DFT results

Crystal	Symmetry	Case	Method	Remark	Result	measured
intermetallic Li₃Ga₂	R3̄m, No. 166	neutral Ga vacancy (V_Ga), 35-atom supercell	GGA-PBEsol	-	density of states N(E) averaged over approximately E_F ± 0.4 eV 0.243 states/eV per atom	-
WRuO4	Cmmm	P substituting for O (next to 2 Ru and 1 W), 6.25% P	GGA-PBEsol	-	density of states N(E) averaged over approximately E_F ± 0.4 eV 0.382 states/eV per atom	-
Ni	Fm-3m	-	GGA-PBEsol	-	density of states N(E) averaged over approximately E_F ± 0.4 eV 1.523 states/eV per atom; spin polarization near the Fermi level -65.80 %; largest local spin magnetic moment μ_spin 0.635 Bohr magnetons; orientationally averaged unscreened plasma frequency 7.220 eV; orientation-averaged ρλ product 3.911 10⁻¹⁶ Ω m²	ordered moment 0.6 μB (for Ni, reduced to saturation at 0 K), plasma energy 4.88 eV (Drude fit by eye to infrared optical constants); Ni (Fm-3m): product of resistivity and mean free path 18.3 10⁻¹⁶ Ω m² (film, 295 K, by Fuchs' model, Fuchs-Sondheimer fit of resistivity against thickness)
PtPBr	P3m1, No. 156	Se dopant on a Br site (Se_Br), 1 out of 9	rev-vdW-DF2	-	density of states N(E) averaged over approximately E_F ± 0.4 eV 0.264 states/eV per atom	-
MoVS₂Te₂	P6̄m2, No. 187	Cl dopant on a S site (Cl_S), 25% Cl substitution	AM05	-	density of states N(E) averaged over approximately E_F ± 0.4 eV 0.678 states/eV per atom; spin polarization near the Fermi level -9.82 %; total spin moment m_s of the cell 2.446 Bohr magnetons; largest local spin magnetic moment μ_spin 0.722 Bohr magnetons	-
B2 ZrRu	-	Pd dopant on a Ru site (Pd_Ru), 1 out of 16	GGA-PBEsol	-	density of states N(E) averaged over approximately E_F ± 0.4 eV 0.429 states/eV per atom	-
potassium antimonide KSb₂	Fd3̄m, No. 227	-	r2SCAN+rVV10	doubtful: the k-mesh, or the interpolation on it, may be too coarse	density of states N(E) averaged over approximately E_F ± 0.4 eV 0.249 states/eV per atom	-
NbWSe3Te	P3m1	neutral Se vacancy (site 2 of 3), 24-atom cell	r²SCAN	doubtful	density of states N(E) averaged over approximately E_F ± 0.4 eV 0.244 states/eV per atom	-